LaCu2Pt3 (Cmmm) by RPBE → density of states within about 0.4 eV of the Fermi level 0.440 states/eV per atom
NbMo (Cmmm), (010) surface, 4.5 Å film by PET-OMAD-S (machine-learned potential) → surface energy 2.5 J/m²
ZnN2O6 (Pa-3), Ga-for-Zn substitution, substituted fraction x = 1/4 by DFT-PBEsol → net spin moment of the cell 0.998 μB, largest spin moment on one atom 0.069 μB
InB2N3 (R-3c), sheet, 3 layers by DFT (LDA) → ionization potential 5.8 eV
white tin (Sn) by GFN1-xTB (tight binding) → volume 22 Å³ per atom [measured: volume 27.05 Å³/atom (diffraction)]
MgSiO3 (C2/m) by rigid-ion Morse (force field) → lowest optical phonon at the zone centre (negative if imaginary) 150.2 cm⁻¹
Al2NP (R3m), neutral Al-site vacancy (3-fold site), 28 atoms/cell by DFT-r2SCAN → computed widest gap near the Fermi level 0.738 eV, computed gap between filled and empty levels 0.000 eV
HfZr3N4 (P-1), neutral N vacancy (next to 1 Hf and 5 Zr), 32-atom cell, from the pure elements by TPSS (remark: doubtful: it includes the strain energy of another functional's geometry) → defect formation energy 3.4 eV